crystal  space group  case  theory  calculated bandgap [eV]  measured
ordered Si$_{0.5}$Ge$_{0.5}$  #15  (001) surface plane, H-passivated thin film, t = 5.6 Å  PBEsol  2.06  Si0.5Ge0.5 (alloy, amorphous): optical gap = 1.43 eV (film, hydrogenated a-Si,Ge:H, about 50 at.% Ge, magnetron sputtered, Tauc plot)
YCd4SbS2O2  P4/mmm  -  HSE06  0.00  -
fluorite-type magnesium fluoride  -  -  HSE06@PBE  8.69  MgF2 (P42/mnm): band gap = 12.4 eV (reflectance)
tellurium  #152  (0001) surface plane, 6.0 Å thin film  r²SCAN  0.33  bulk Te (P3121): band gap = 0.33 eV
Cr2TiS4  C2/m  (001) surface, 5.3 Å film  AM05  0.00  -
copper indium telluride  #115  2D form, 2L  PBEsol+D3(BJ)  0.44  bulk CuInTe2 (chalcopyrite, I-42d): band gap = 0.96 eV (300 K)
C40 tantalum digermanide  -  (0001) surface plane, 11.3 Å thin film  PBE  0.00  bulk TaGe2 (C40, P6222): band gap = 0 eV (a metal, no gap)
Sc$_{4}$AlGaN$_{6}$  #12  -  WC  0.63  -